Computed values

Q: What does PBE0@PBE give for In3AlP4 (Pmm2)?
A: The computed band gap is 2.57 eV.
In the lab, In3AlP4 (alloy, P63mc) shows a band gap of 2.05 eV (nanostructure, 300 K, cathodoluminescence).

Q: What does GGA-PBE give for Nb2SnO6 (#164) (under an applied pressure of 4 GPa)?
A: The computed band gap is 0.97 eV.
In the lab, Nb2SnO6 (C2/c) at ambient pressure shows a band gap of 2.4 eV.

Q: What does EAM (force field) give for Ag4CuAl5 (#187) (-1.5% [0001] uniaxial strain) (remark: doubtful: it relaxed to a cell whose proportions differ from the given one's by over 8%)?
A: The volume is 16.2 Å³ per atom.

Task: estimate the GW (G0W0@PBE) result for ZrPCl (#156) (under biaxial strain of +1.6% in the (0001) plane, other dimensions fixed).
Answer: computed band gap 2.49 eV

Q: What does HSE06@PBE give for HfNF (P-1)?
A: The computed smallest direct gap is 4.325 eV.

Task: estimate the GGA-PBE result for MgCd3S4 (#38) (-3% [001] uniaxial strain).
Answer: volume 25.0 Å³ per atom

Q: What does GGA-PBE give for Sc5GaN6 (#12)?
A: The mean electron mass is 0.27 electron masses.

Task: estimate the GGA-PBE result for InGa4AlSb6 (#156).
Answer: volume 31.2 Å³ per atom

Q: What does WC give for niobium phosphide (#187) (-0.75% biaxial strain parallel to (0001))?
A: The density of states within about 0.2 eV of the Fermi level is 0.236 states/eV per atom and the mean Fermi velocity is 3.081 10⁵ m/s.

Task: estimate the revPBE result for delta-MoN (P63mc).
Answer: density of states within about 0.4 eV of the Fermi level 0.404 states/eV per atom

Q: What does SevenNet-0 (machine-learned potential) give for PbSnTi2O6 (#123)?
A: The lowest optical phonon at the zone centre (negative if imaginary) is -208.5 cm⁻¹.

Task: estimate the PBE+D3(BJ) result for lutetium mononitride (#225) (remark: without LO-TO splitting).
Answer: top optical phonon 247 cm⁻¹
In experiments on LuN (Fm-3m), the highest zone-centre phonon is 273 cm⁻¹ (film, far-infrared FTIR).

Task: estimate the revPBE result for C15 HfZn2 (#227).
Answer: density of states within about 0.2 eV of the Fermi level 1.114 states/eV per atom

Q: What does vdW-DF-cx give for SnSiO4 (#3) (+1.2% biaxial strain parallel to (100))?
A: The computed band gap is 2.12 eV.

Q: What does MACE-MPA-0 (machine-learned potential) give for SrEuCuO4 (I4mm)?
A: The lowest optical phonon at the zone centre (negative if imaginary) is 76.76 cm⁻¹.

Q: What does WC give for MgGdIr4 (#216) (lattice fixed to that of MgGdNi4)?
A: The density of states within about 0.2 eV of the Fermi level is 0.820 states/eV per atom, the spin polarisation near the Fermi level is 5.31 % and the largest spin moment on one atom is 6.903 μB.

Task: estimate the WC result for ZrTi3N4 (#12) (-0.75% [001] uniaxial strain).
Answer: density of states within about 0.2 eV of the Fermi level 0.405 states/eV per atom, energy relative to the unstrained cell 0.677 meV/atom and uniaxial stress, positive in tension -2.877 GPa

Q: What does GGA-PBEsol give for caesium antimonide (#194) (remark: doubtful)?
A: The density of states within about 0.2 eV of the Fermi level is 0.176 states/eV per atom.

Q: What does GGA-PBEsol give for niobium diantimonide (#12) (+0.8% biaxial strain parallel to (010))?
A: The volume is 22.4 Å³ per atom.
As measured, unstrained NbSb2 (C2/m) has a volume of 22.35 Å³/atom (diffraction).

Q: What does DFT-LDA give for CoNi4Si10 (#87) (-2% biaxial strain parallel to (001))?
A: The density of states within about 0.4 eV of the Fermi level is 0.215 states/eV per atom.

Task: estimate the PBE+D3 result for Ga6SeS5 (#8).
Answer: mean electron mass 0.17 electron masses

Q: What does optB86b-vdW give for ZrTaC2 (P4/mmm)?
A: The elastic Debye temperature is 642.3 K.

Q: What does DFT-LDA give for WTi2VS8 (Cmm2)?
A: The density of states within about 0.4 eV of the Fermi level is 0.628 states/eV per atom.

Task: estimate the HSE06@PBE result for GaAl3O6 (#148) (R-3 ordering, 12% unlike pairs).
Answer: computed band gap 6.34 eV
When GaAl3O6 (alloy, R-3c) is measured, the band gap is 7.88 eV (film, XPS energy-loss onset).

Task: estimate the r²SCAN result for B3InN2As2 (#156) (remark: doubtful: it includes the strain energy of another functional's geometry).
Answer: energy of formation 0.10 eV per atom

Q: What does PBE+D3(BJ) give for In3GaTeSe3 (P3m1) (+2.4% biaxial strain in the (0001) plane)?
A: The lattice constant a is 4.126 Å, the lattice constant c is 32.88 Å, the density is 5.337 g/cm³, the mean distance to the nearest neighbour is 2.673 Å, the shortest distance from Te to its first shell of neighbours is 2.808 Å and the longest distance from Te to its first shell of neighbours is 2.810 Å.

Task: estimate the HSE result for beta-silicon carbide.
Answer: computed band gap 2.26 eV
As measured, SiC (F-43m) has a band gap of 2.4 eV (3C, zincblende, 298 K).

Q: What does RPBE give for L12 LaPd3 (Pm-3m)?
A: The density of states within about 0.2 eV of the Fermi level is 0.255 states/eV per atom and the mean Fermi velocity is 7.292 10⁵ m/s.

Q: What does rVV10 give for HfSSe (#156)?
A: The volume is 24.2 Å³ per atom.

Q: What does MACE-MPA-0 (machine-learned potential) give for Mg3CdZn4S8 (Pm)?
A: The bulk modulus is 61 GPa.

Q: What does GGA-PBEsol give for Sn2SbI (#187)?
A: The lowest optical phonon at the zone centre (negative if imaginary) is 50.47 cm⁻¹.

Q: What does DFT-LDA give for MgZrBi2 (#166) (-1% [0001] uniaxial strain)?
A: The density of states within about 0.2 eV of the Fermi level is 0.417 states/eV per atom and the mean Fermi velocity is 4.886 10⁵ m/s.